First-principles data

compound  symmetry  case  theory  magnetic moment [μB/atom]  lab value
LiCoPO4  Pnma, no. 62  -  rev-vdW-DF2  0.4  saturation moment per atom 0.5143 μB (olivine, orthorhombic, along b, pulsed-field magnetization)
LaMnO3  Pm-3m, no. 221  at 2 GPa  TPSS  0.7  -